We ran r²SCAN+rVV10 on Ba2AgZnN [P21/m] and found that its stiffness coefficient c35 is 6.3 GPa.
We ran HSE06 on K3TiV2O8 [C2/m] and found that its calculated electronic band gap is 1.44 eV.
We ran HSE06 with spin–orbit coupling on CdO [R3m] and found that its Seebeck coefficient at zero doping and 600 K with 1/τ(E) ∝ DOS(E) is -853 uV/K and its Seebeck coefficient at zero doping and 900 K with 1/τ(E) ∝ DOS(E) is -554 uV/K.
When YPtZnGe2 [I-4m2] is calculated with r²SCAN, the EFG asymmetry (Ge) is 0.05.
We ran r²SCAN on orthorhombic CaHfO3 [Pnma] and found that its electron polaron effective mass is 1.8 mₑ.
Experiment gives Ag2GeS3 (Cmc21) a smallest direct gap of 2.13 eV (powder, UV-vis diffuse reflectance). We ran G0W0 from HSE06 on Ag2GeS3 [Cmc21] (on the r2SCAN structure) and found that its calculated E_g (direct) is 2.28 eV.
When In0.1875Al0.8125N/Al0.5Ga0.5N on GaN(0001) is calculated with HSE06 with spin–orbit coupling (remark: this method failed a lab check: barrier for holes), the E_v(In0.1875Al0.8125N) - E_v(Al0.5Ga0.5N) is -0.069 eV.
When Cu2Ta4O11 [C2/c] is calculated with r²SCAN, the electron polaron effective mass is 3.3 mₑ.
We ran r²SCAN+rVV10 on a BiTeBr/WSe2 van der Waals heterostructure (remark: unreliable, as it has next to no gap) and found that its interface dipole Δ is 0.051 eV.
We ran r²SCAN with HSE06 band edges on vanadium at the lanthanum position in La4Si2O7S3 [I41/amd] (site 16h at 0 0.01 0.34, in the growth that favours it most) (remark: further charges may be stable) and found that its formation energy E_f of the defect with charge +2 for a Fermi level at the top of the valence band is 1.02 eV and its formation energy E_f of the defect with charge +1 for a Fermi level at the top of the valence band is 1.11 eV.
We ran r²SCAN with HSE06 band edges on nickel at the zinc position in BaZn2Si2O7 [Cmcm] (in the growth that favours it most) and found that its formation energy E_f of the defect with charge +2 for a Fermi level at the top of the valence band is -0.60 eV and its formation energy E_f of the defect with charge +1 for a Fermi level at the top of the valence band is -0.99 eV.
When the 193Ir Mössbauer parameters of YMgIr2Ga2 [P-3m1] is calculated with r²SCAN, the iridium quadrupole splitting Δ is 1.86 mm/s, the EFG V_zz (Ir) is 12.1 ×10²¹ V/m² and the EFG asymmetry (Ir) is 0.00.